Within SOGGA, Sr2MgI6 (C2/m) (remark: doubtful: it includes the strain energy of another functional's geometry) is found to have an E_f of -1.6 eV/atom.
InS (P63/mmc) (at 2 GPa) was studied in rev-vdW-DF2, where its average electron effective mass equals 0.12 m₀. Experiment gives InS (orthorhombic, Pnnm) at ambient pressure an electron mass of 0.4 m_e.
TaNb2WS8 (Imm2) was studied in GFN1-xTB (tight binding) (remark: doubtful: it relaxed to a cell whose proportions differ from the given one's by over 8%), where its DOS within ~0.4 eV of EF equals 0.724 states/eV per atom.
Within DFT-PBEsol, KBaTeF (P4/nmm) is found to have an average electron effective mass of 0.59 m₀.
MgPtAu6 (I4/mmm) was studied in DFT-PBEsol, where its atomic volume equals 17 A^3/atom.
Within DFT-r2SCAN, ScAgIn2 (Fm-3m) is found to have an atomic volume of 21 A^3/atom.
Within SCAN+rVV10, AgScInAl (Pmmm) is found to have a DOS within ~0.2 eV of EF of 0.482 states/eV per atom and a Fermi velocity averaged over the Fermi surface of 6.726 10⁵ m/s.
Within r²SCAN+D3(BJ), C2H6N10O2 (P-1) (under an applied pressure of 6 GPa) is found to have an atomic volume of 7 A^3/atom. Experimentally, C2H6N10O2 (P-1) at ambient pressure has a volume of 8.77 Å³/atom (298 K, diffraction).